Simulation summary

Pb3S2Se (P-3m1, trigonal), -0.75% [0001] uniaxial strain by DFT (PBEsol) -> lattice constant a 4.232 Å, c lattice constant 10.26 Å, ρ_calc 7.983 g/cm3, average nearest-neighbor distance 2.969 Å, minimum distance from Pb to its nearest neighbors 2.955 Å, largest Pb–ligand distance in the first coordination shell 3.034 Å
Cu3Au5 (I4/mmm) by DFT (PBEsol) -> lattice constant a 5.621 Å, c lattice constant 7.619 Å, ρ_calc 16.22 g/cm3, average nearest-neighbor distance 2.753 Å, minimum distance from Cu to its nearest neighbors 2.753 Å, largest Cu–ligand distance in the first coordination shell 2.810 Å
LiMg2Mn3O8 (R3m, rhombohedral) by DFT (PBEsol) -> lattice constant a 5.728 Å, c lattice constant 14.51 Å, ρ_calc 4.210 g/cm3, average nearest-neighbor distance 1.920 Å
ZnSnSb2 (I-42d, tetragonal), under an applied pressure of 4 GPa by r2SCAN meta-GGA -> lattice constant a 6.164 Å, c lattice constant 12.37 Å, ρ_calc 6.042 g/cm3, average nearest-neighbor distance 2.626 Å, minimum distance from Zn to its nearest neighbors 2.576 Å, largest Zn–ligand distance in the first coordination shell 2.576 Å [experimental value: ZnSnSb2 (I-42d) at ambient pressure: a = 6.284, c = 12.556 Å (295 K, powder XRD); ZnSnSb2 (chalcopyrite, I-42d) at ambient pressure: density = 5.752 g/cm³ (X-ray)]